Ca₂Au₂Cu (Immm) was studied in MACE-MPA-0 (machine-learned potential), where its polycrystalline shear modulus in the Voigt-Reuss-Hill approximation equals 16.97 GPa, its Hill-averaged Young's modulus equals 46.06 GPa, its Poisson's ratio (Hill) equals 0.357, its longitudinal wave speed c_L in a polycrystal equals 3.128 km/s, its polycrystalline transverse sound velocity equals 1.475 km/s and its elastic Debye temperature θ_D equals 174.1 K.
Ca4La3YIr4Zn4 (C2) was studied in SevenNet-l3i5 (machine-learned potential), where its bulk modulus B equals 60 GPa.
A substitutional Zn impurity at the Si site (Zn_Si) in Mg₃Y₃PtSi₂ (P31m) (1/12 substitution) was studied in HSE06, where its substitution energy E_sub equals 1.65 eV.
Within r2SCAN+D3(BJ), Si substituting for Al (5-fold site) in Y3Ag3Al8 (C2/m) (1 in 16) is found to have a density of states within about 0.4 eV of the Fermi energy of 0.352 states/eV per atom.
Ta₂SnO₆(110) surface (C2/m) (10.6-Å-thick slab) was studied in HISS, where its ionisation energy equals 8.26 eV.
Within HSE06, a neutral Ga vacancy (site 4 of 6) in Ga6Al2N5P3 (Pm) (32-atom cell) is found to have a theoretical largest energy gap near the Fermi level of 0.350 eV and a theoretical HOMO-LUMO gap of 0.000 eV.
Within PBEsol, a neutral Pd vacancy (site 6 of 6) in Pd15CuIn4 (P4/mmm) (40-atom cell) is found to have a density of states within about 0.4 eV of the Fermi energy of 0.778 states/eV per atom.
Ga₅N₃S₃ (Pmm2) was studied in PBEsol, where its reflectance (589 nm) equals 24.17 %, its refractive index at a wavelength of 589 nm equals 2.908, its imaginary part of the refractive index at 589 nm equals 0.262, its refractive index at a wavelength of 193 nm equals 2.542 and its imaginary part of the refractive index at 193 nm equals 2.232.
Neutral interstitial Ga (Gaᵢ) in MgAu₈Ga₂ (P-1) (supercell size: 33 atoms) was studied in HSE06, where its density of states within about 0.4 eV of the Fermi energy equals 0.232 states/eV per atom.
Within OFR2, a neutral Ba vacancy defect (Vac_Ba) (next to 10 Ga and 2 Sn) in Ba₂Ga₃Sn (Pmm2) (supercell size: 24 atoms) is found to have a density of states within about 0.4 eV of the Fermi energy of 0.434 states/eV per atom.
Cs₂PdTe₂ (Pbam) was studied in r2SCAN+D3(BJ), where its hole eff. mass (directional harmonic avg.) equals 1.971 m₀.
MgNiO₃(100) surface (Pnma) (7.7-Å-thick slab) was studied in HSE06 (remark: doubtful: this k-mesh is coarse for a metal), where its ionisation energy equals 7.28 eV.
Within rev-vdW-DF2, a substitutional S impurity at the O site (S_O) in NaBi₃O₄Br₂ (Amm2) (1/12 substitution) is found to have a theoretical largest energy gap near the Fermi level of 1.989 eV and a theoretical HOMO-LUMO gap of 1.989 eV.
A neutral Ni-on-Te antisite defect (Ni_Te) in Ni₅InTe (P4/mmm) (28-atom simulation cell, with respect to the elemental phases) was studied in TM (remark: doubtful: it includes the strain energy of another functional's geometry), where its E_f equals 2.39 eV.
Within r2SCAN, Zn₁₂SbAs₇O₂₄ (P1) is found to have a mean atomic volume of 15.6 Å³ per atom.
Within r2SCAN, a neutral B-on-As antisite in GaBPAs (R3m) (under -1.2% of biaxial strain in the (0001) plane (on the ordered crystal's own axes), 28-atom cell, from the pure elements) (remark: doubtful: it includes the strain energy of another functional's geometry) is found to have an E_f of 2.69 eV.
Within PBEsol, ScAuOSe (P21) is found to have a theoretical largest energy gap near the Fermi level of 1.217 eV and a theoretical HOMO-LUMO gap of 1.217 eV.
Cu substituting for Zn in Au2ZnAt4 (P-42m) (1 in 4) was studied in r2SCAN+D3(BJ)-ATM, where its substitution energy E_sub equals 1.21 eV.
The (110) surface of TiNbWAl (F-43m) (9.0 Å film) was studied in LDA (remark: doubtful: it includes the strain energy of another functional's geometry), where its surface energy γ equals 2.54 J/m2.
FeGe2 (I4/mcm) was studied in HSE06, where its density of states within about 0.2 eV of the Fermi energy equals 0.219 states/eV per atom, its electron spin polarization in an energy window around E_F equals 45.35 % and its maximum atom-resolved spin moment equals 2.561 Bohr magnetons. Measurements on it find an ordered moment of 1.2 μB (tetragonal Al2Cu type, for Fe).
A neutral S vacancy defect (Vac_S) (site 1 of 2) in Ge₇S₂SeTe₄ (Cm) (supercell size: 42 atoms) was studied in HSEsol, where its theoretical HOMO-LUMO gap equals 0.078 eV.
Within HSE06, powellite (CaMoO₄) is found to have a theoretical largest energy gap near the Fermi level of 5.065 eV and a theoretical HOMO-LUMO gap of 5.065 eV. Experimentally, it has a band gap of 3.87 eV (powder, optical band gap).
Within PBEsol, Rb₂HgGeSe₄(100) surface (I-4) (3.9-Å-thick slab) is found to have an ionisation energy of 5.31 eV.
Ta₃NbC₂N₂(11-20) surface (P-6m2) (7.4-Å-thick slab) was studied in N12 (remark: doubtful: it includes the strain energy of another functional's geometry), where its surface energy γ equals 2.94 J/m2.
Within LAK, YFe₂SiP (I4mm) is found to have a density of states within about 0.4 eV of the Fermi energy of 0.563 states/eV per atom.
Within PBEsol, MnRuIrGe (F-43m) is found to have a density of states within about 0.2 eV of the Fermi energy of 0.603 states/eV per atom, an average Fermi velocity of 2.696 10⁵ m/s, an electron spin polarization in an energy window around E_F of 97.00 %, a polycrystalline shear modulus in the Voigt-Reuss-Hill approximation of 99.39 GPa, a Hill-averaged Young's modulus of 263.9 GPa and a c11 of 351.8 GPa.
A substitutional W impurity at the Ti site (W_Ti) in D019 Ti₃In (P6₃/mmc) (1/18 substitution) was studied in r2SCAN, where its density of states within about 0.4 eV of the Fermi energy equals 1.098 states/eV per atom.
HgGeS(11-20) surface (P3m1) (5.3-Å-thick slab) was studied in r2SCAN+SOC, where its CBM depth below vacuum equals 4.30 eV.
Within HSE06, MnB2SnO6 (R-3) is found to have a theoretical largest energy gap near the Fermi level of 3.930 eV, a theoretical HOMO-LUMO gap of 3.930 eV and a maximum atom-resolved spin moment of 4.499 Bohr magnetons.
A neutral Ge-on-Se antisite defect (Ge_Se) in LaYGeSe (R3m) (28-atom simulation cell, with respect to the elemental phases) was studied in PET-OMat-S (machine-learned potential), where its E_f equals 2.78 eV.
Sc₂GaAlN₄(010) surface (C2/m) (4.6-Å-thick slab) was studied in r2SCAN, where its ionisation energy equals 3.93 eV.
Within PET-OMat-S (machine-learned potential), Fe₆SiSn₂ (P-62m) is found to have a polycrystalline shear modulus in the Voigt-Reuss-Hill approximation of 28.08 GPa, a Hill-averaged Young's modulus of 77.69 GPa, a c11 of 157.5 GPa, a c12 of 122.5 GPa, a c13 of 75.17 GPa and a c33 of 150.0 GPa.